Computed values

Formula  Symmetry  System  measured  Method  Remark  Result
hcp gadolinium  P6_3/mmc, no. 194  -  saturation moment per atom 7.55 μB (0 K)  r2SCAN+D3  -  magnetization M 7.93 μ_B/atom
tetragonal TiRh  -  -  -  revTPSS  -  Ti spin magnetic moment m_s 0.00 μ_B
K2ZnSn2Se6  P4/ncc, no. 130  -  volume 29.55 Å³/atom (293 K, diffraction)  PBEsol  -  average volume per atom 29.4 A^3/atom
CaMn2O4  Pbcm, no. 57  -  a = 3.158, b = 9.992, c = 9.674 Å (orthorhombic postspinel, 300 K, Pbcm setting, powder XRD, on the paper's own axes)  LAK  -  cell length a 3.191 Å; b lattice parameter 10.135 Å; c 9.725 Å
chalcopyrite ZnGeP2  I-42d  -  formation enthalpy -96.7 kJ/mol  vdW-DF2  -  formation energy -0.24 eV per atom
chalcopyrite cadmium germanium phosphide  I-42d, no. 122  geometry optimized with r2SCAN  band gap 1.7 eV (single crystal, absorption edge and electroreflectance)  r2SCANh  -  calculated smallest direct band-gap energy E_g,dir 1.74 eV
Ba2YGaTe5  Cmc2_1, no. 36  -  -  vdW-DF-cx  -  formation energy -1.34 eV per atom
Ti2GeC MAX phase  P63/mmc  -  a = 3.07, c = 12.93 Å (MAX phase)  r2SCAN  -  cell length a 3.084 Å; c 12.912 Å
α-beryllium chloride  -  -  a = 5.285, b = 9.807, c = 5.227 Å (diffraction, on the paper's own axes)  RPBE  it relaxed far from the starting structure  cell length a 6.526 Å; b lattice parameter 11.830 Å; c 5.312 Å
ferroelectric sodium nitrite  -  -  bulk modulus 21.9 GPa (single crystal, X-ray diffraction in a diamond anvil cell)  optB86b-vdW, Reuss's bound, as under hydrostatic pressure  -  bulk modulus B_0 27 GPa
skutterudite iridium triantimonide  -  -  a = 9.253 Å (skutterudite, 298 K)  RPBE  -  cell length a 9.452 Å
Ag2In2GeSe6  Cc, no. 9  structure from r2SCAN with the rVV10 vdW correction  band gap 1.62 eV (100 K, optical absorption edge)  G₀W₀@r2SCAN  -  calculated smallest direct band-gap energy E_g,dir 1.49 eV
cesium arsenide  P6_3cm, no. 185  -  -  RPBE  -  formation energy -0.19 eV per atom
CsTa3O6(SeO3)2  P-3m1, no. 164  -  volume 15.47 Å³/atom (293 K, diffraction)  HSE06+D3  -  average volume per atom 15.3 A^3/atom
NbCo3  P6_3mc, no. 186  -  -  revPBE+D3  -  average volume per atom 11.8 A^3/atom
Al2SiO4(OH)2  Pnma  -  -  revPBE  -  average volume per atom 8.6 A^3/atom
mercurous chloride  I4/mmm, no. 139  -  -  HSE06  the highest polar mode's  TO phonon wavenumber at the Brillouin zone centre 254 1/cm
beta-silver iodide  P6_3mc, no. 186  -  band gap 2.8 eV  r2SCAN+rVV10  -  calculated smallest direct band-gap energy E_g,dir 1.79 eV
chromium(III) sulfate  R-3, no. 148  -  -  RPBE  -  calculated smallest direct band-gap energy E_g,dir 1.77 eV
bismuth oxyiodate  Pca2_1, no. 29  -  volume 14.96 Å³/atom (296 K, diffraction)  r2SCAN  -  average volume per atom 15.1 A^3/atom
full-Heusler Ru2TiSi  -  -  -  vdW-DF2  -  formation energy -0.69 eV per atom
diopside (calcium magnesium metasilicate)  -  -  -  HSE06+D3  -  high-frequency dielectric constant ε_∞ 2.79
alpha-Fe2O3  R-3c  -  shear modulus 93 GPa (trigonal, polycrystal, 293 K, isotropic average from single-crystal data), Young's modulus 200 GPa (hematite, approximate), Poisson's ratio 0.308 (hematite, polycrystal, 298 K, ultrasonic interferometry), C11 355.9 GPa (single crystal, 298 K, ultrasonic)  HSE06  -  isotropic modulus of rigidity 94.0 GPa; E_iso 247 GPa; effective isotropic Poisson ratio 0.313; C11 371 GPa; C12 176 GPa; C13 142 GPa
spinel mercury chromium sulfide  -  geometry optimized with r2SCAN  optical gap 1.4 eV (spinel, 298 K)  G₀W₀@HSE06  -  calculated smallest direct band-gap energy E_g,dir 1.57 eV